Compound	Symmetry	Case	Method	Remark	Result	experiment
NbN	Fm-3m	-	GGA-PBE	-	energy of formation -0.98 eV/atom	NbN (phase not stated): formation enthalpy = -56.2 kcal/mol, or -1.22 eV/atom (298 K)
Os2Bi2O7	#227	-	SevenNet-0 (machine-learned potential)	-	energy of formation -1.11 eV/atom	-
hexagonal ZnTe	#186	-	r²SCAN	-	computed band gap 1.89 eV	ZnTe (P63mc): band gap = 2.3 eV (nanostructure, micro-photoluminescence of single nanowires at room temperature)
SiGe	#25	+1.5% biaxial strain in the (001) plane	Tersoff (force field)	without LO-TO splitting	top optical phonon 493 cm-1	Si0.5Ge0.5 (diamond-type random alloy, Fd-3m): highest zone-centre phonon = 490 cm⁻¹ (film, 300 K, Raman scattering)
FeBi	Cmcm	-	GGA-PBEsol	not the ground state	density 11.39 g/cm³; mean distance to the nearest neighbour 2.709 Å; lattice constant a 3.847 Å; lattice constant b 7.428 Å; lattice constant c 5.407 Å; mean distance from the Bi site to its 6 nearest neighbours 2.715 Å	-
Al2GaN2As	#156	-	GGA-PBEsol	-	elastic constant C33 261.6 GPa; elastic constant C44 23.66 GPa	-
CaF2	#26	-	GGA-PBEsol	-	volume 13.9 Å³/atom	CaF2 (Fm-3m): volume = 13.59 Å³/atom (diffraction)
WNbS2Se2	#156	-2.4% biaxial strain in the (0001) plane	GFN1-xTB (tight binding)	-	volume 16.6 Å³/atom	-
NbP	#194	started as NiAs type	GGA-PBEsol	doubtful	mean Fermi velocity 3.238 10⁵ m/s	-
K2SeBr6	Fm-3m	+1% uniaxial strain along [110]	LDA	-	computed band gap 1.45 eV	-
Ti3Zr2N5	#166	-	PW91	-	computed band gap 0.00 eV	-
MoW	#65	+1.6% uniaxial strain along [001], other dimensions held	GGA-PBE	-	density of states within about 0.2 eV of the Fermi level 0.555 states/eV per atom; mean Fermi velocity 7.516 10⁵ m/s; uniaxial stress, positive in tension 6.791 GPa	-
cubic perovskite AlLaO3	-	-1% uniaxial strain along [110]	GGA-PBEsol	doubtful	hole mass (harmonic mean over directions) 0.885 m_e	-
CdIn2Te4	P1	-	HSE06@PBE	-	computed band gap 1.09 eV	CdIn2Te4 (I-4): band gap = 1.26 eV
AlGaAsP	#8	+3% uniaxial strain along [100]	LAK	-	mean electron mass 0.39 m_e	-
Mo3Nb3Al2C4	P-3m1	-1.5% uniaxial strain along [11-20]	LAK	-	density of states within about 0.4 eV of the Fermi level 0.478 states/eV per atom; energy relative to the unstrained cell 3.144 meV/atom; uniaxial stress, positive in tension -5.107 GPa	-